Computed values

monoclinic Mg2ZnS3 [C2/m] by HSE -> calculated least direct gap 2.73 eV
tetragonal Cs2Te [I4_1/amd] by GGA-PBE -> net magnetic moment 0.0 μB/atom
rhombohedral Ba2CrRuO6 [R-3m], transition: Curie by r²SCAN linear response, Monte Carlo -> Curie temperature by linear response 531 K
CsFe2S3 [Cmcm] by r²SCAN -> largest atomic moment 3.11 μB, magnetisation 0.00 T
NiPd3Zn [P4/nmm] by r²SCAN -> formation energy -0.3 eV/atom
tetragonal BaMn3O4 [I-42m] by r²SCAN+U -> volume 15 Å³/atom
orthorhombic ZrMnCu2Be2 [Cmmm] by r²SCAN -> density 6.31 g/cm³, cohesive energy 4.18 eV/atom, states at Fermi level 0.50 per eV per atom
orthorhombic ordered DyOI0.5Cl0.5 [Cmcm] by GGA-PBE (remark: 4f moments left out) -> net magnetic moment 0.0 μB/atom
trigonal KSnSbI6 [P312] by r²SCAN+rVV10 -> net magnetic moment 0.0 μB/atom
cubic CsAu [Fm-3m] by HSE -> calculated least direct gap 2.36 eV
tetragonal LuMnGe [P4/nmm] by r²SCAN -> largest atomic moment 3.66 μB, magnetisation 0.00 T, size of the spin polarisation at Fermi level 0.0 %, lead of parallel spins over the best other order -51 meV per magnetic atom
tetragonal WGe2 [I4/mmm], compare: elements by GGA-PBE -> band gap in PBE 0.00 eV
alpha-WCl6 by r²SCAN+rVV10 -> calculated band gap 1.9 eV
Na3Li3Hg2 [Pn-3m] by r²SCAN -> formation energy -0.2 eV/atom
trigonal ordered Sr0.5Ca0.5AuSi [P-3m1] by r²SCAN -> density 6.89 g/cm³, cohesive energy 4.05 eV/atom, states at Fermi level 0.442 per eV per atom
tetragonal ordered Rb0.5K0.5CuF3 [P4/nbm] by r²SCAN -> largest atomic moment 0.72 μB, magnetisation 0.00 T, lead of parallel spins over the best other order -55 meV per magnetic atom
monoclinic LiLa2FeO6 [C2/m] by r²SCAN -> density 6.47 g/cm³, cohesive energy 5.89 eV/atom
KNaSnSb2 [I-4m2] by r²SCAN+rVV10 -> density 4.37 g/cm³, energy above competing phases 51 meV/atom, cohesive energy 2.60 eV/atom, states at Fermi level 0.05 per eV per atom
monoclinic Na2TeO4 [C2/c] by GGA-PBE -> volume 14 Å³/atom; vs experimental value: Na2TeO4 (Pbcn): volume = 13.22 Å³/atom (diffraction)
Ni3P4S2 [P21/c] by r²SCAN -> formation energy -0.4 eV/atom
rhombohedral LiZr2Cu4 [R-3m] by r²SCAN -> formation energy -0.1 eV/atom
tetragonal Cr2ReSi6 [I4/mmm] by r²SCAN -> volume 12 Å³/atom
rhombohedral Co7Ga6Ge2 [R-3m] by r²SCAN -> volume 12 Å³/atom
rhombohedral perovskite LaCrO3, double counting: following, kelvin: 600 by PBEsol+DMFT at 600 K -> magnetic ions' share of the states at the poorer edge of the gap by DMFT, taken as 0 if there is no gap or a wide band sets it 77 %
ScGaTa2O8 [P-4m2] by HSE -> volume 13 Å³/atom
2H-BaMnO3 [P6_3/mmc] by PBE+U -> formation energy -2.4 eV/atom
triclinic N2S7O5 [P1] by r²SCAN+D4 -> calculated band gap 0.9 eV
orthorhombic LiAgMnS2 [Fdd2] by r²SCAN -> largest atomic moment 4.10 μB, magnetisation 0.00 T, lead of parallel spins over the best other order -115 meV per magnetic atom
monoclinic MgCd2PI3 [Pm] by HSE -> calculated band gap 2.4 eV
CaH2 [Fm-3m] by r²SCAN+rVV10 -> density 1.78 g/cm³, energy above competing phases 34 meV/atom, cohesive energy 2.96 eV/atom; vs experimental value: CaH2 (Pnma): cohesive energy = 2.75 eV per atom; CaH2 (orthorhombic, Pnma): density = 1.9 g/cm³ (calculated from unit cell)
Mn2OS [Pmc21] by GGA-PBE -> volume 16 Å³/atom
orthorhombic BaCrHO2 [Cmcm] by GGA-PBE -> calculated band gap 0.8 eV